Calculated properties

DFT-HSE06 gives NaReN2 (space group P63/mmc) a calculated least direct gap of 2.62 eV.
DFT-r2SCAN gives Li₂CaNiH₄ (space group I4̄2m) a volume of 9.4 Å³ per atom.
DFT-r2SCAN predicts that SeO2 (space group P42/mbc) has a calculated band gap of 4.04 eV.
Experimentally, RbGeCl3 (P21/m) has an optical gap of 3.9 eV (powder, UV-visible absorption edge). DFT-HSE06 gives RbGeCl₃ (rubidium germanium chloride) (space group Pna2₁) a calculated least direct gap of 3.59 eV.
DFT-r2SCAN gives MgPt₂Be (space group P4/mmm) a volume of 13.4 Å³ per atom.
DFT-r2SCAN predicts that Na₅Li₃Nb₈O₂₄ (space group R3) has a least principal strain coefficient in a field along the polar axis of -0.1 pC/N, a largest coupling of a shear thickness vibration of 65.4 %, a largest transverse coefficient e31,f of a clamped film of 5.98 C/m² and a largest harvesting figure e31,f²/ε of 58.3 GPa.
DFT-r2SCAN gives K₂B₆H₆ (potassium hexahydro-closo-hexaborate) (space group Fm3̄m) a scattering efficiency of the strongest Raman line between 1800 and 2800 cm⁻¹ of 129.6 10⁻⁹ per cm and steradian.
DFT-r2SCAN gives Sr₂UN₃Cl (space group P6̄m2) a volume of 20.2 Å³ per atom.
r2SCAN+rVV10 gives Sr₃NbON₃ (space group R3m) a calculated band gap of 1.80 eV.
a calculation of masses (PBEsol's bands fitted to HSE06's, with spin-orbit coupling) predicts that Sr₃SnSeS₃ (space group Cm) (carriers: both) has a least vertical distance from the electrons' band to the next, near its edge, in HSE06 of 0.27 eV, a mean hole mass in HSE06 of 0.24 mₑ, a hole mass in HSE06, in the lightest direction of 0.11 mₑ, a hole mass in HSE06, in the heaviest direction of 5.10 mₑ, a density-of-states mass of the holes in HSE06 of 0.67 mₑ and an assured density-of-states mass of the holes in HSE06 of 0.67 mₑ.
DD-r2SCANH with spin-orbit coupling gives GaAlBr₂Cl₂ (space group Fmm2) a calculated band gap of 5.76 eV.
DFT-r2SCAN gives K4Mg4H3F9 (space group Pm-3n) a density of 2.80 g/cm³, an energy above competing phases of 12 meV/atom and a cohesive energy of 4.02 eV/atom.
r2SCAN+rVV10, averaged at 300 K gives TlCuS (space group P4/nmm) a mean hole mass of 0.59 mₑ.
r2SCAN+rVV10 predicts that Y₃MgRu₂ (space group P4/mmm) has a volume of 22.3 Å³ per atom.
DFT-HSE06 predicts that RbBF₄ (rubidium tetrafluoroborate) (space group F4̄3m) has a calculated band gap of 9.40 eV.
DFT-r2SCAN gives ThSbAs (space group P4/nmm) a net moment of 0.00 μB per atom.
optB86b-vdW predicts that Tl₂Sn₂Te₃ (space group R3̄m) has a volume of 33.7 Å³ per atom.
DFT (LDA) gives MgCuIn (space group Pnma) a density of 6.37 g/cm³ and a states at Fermi level of 0.22 per eV per atom.
r2SCAN+rVV10 gives InGaAl₂Sb₄ (space group R3m) a density of 4.97 g/cm³, an energy above competing phases of 15 meV/atom and a cohesive energy of 3.25 eV/atom.
DFT-r2SCAN gives Li₃Cu₃Nb₂S₈ (space group I2₁3) a calculated Kane energy of the transition across the least direct gap of 0.03 eV.
r2SCAN+rVV10 gives CsSiPTe (space group I4̄) an energy of formation of -0.55 eV per atom.
DFT-HSE06 predicts that MgBe₂As₂ (space group P3̄m1) has a calculated least direct gap of 3.15 eV.
DFT-r2SCAN predicts that MgIn (space group P4/mmm) has a density of 5.09 g/cm³, an energy above competing phases of -10 meV/atom, a cohesive energy of 2.19 eV/atom and a states at Fermi level of 0.35 per eV per atom.
r2SCAN+rVV10 predicts that PdBr₂F (space group Immm) has an energy above competing phases of 5 meV/atom.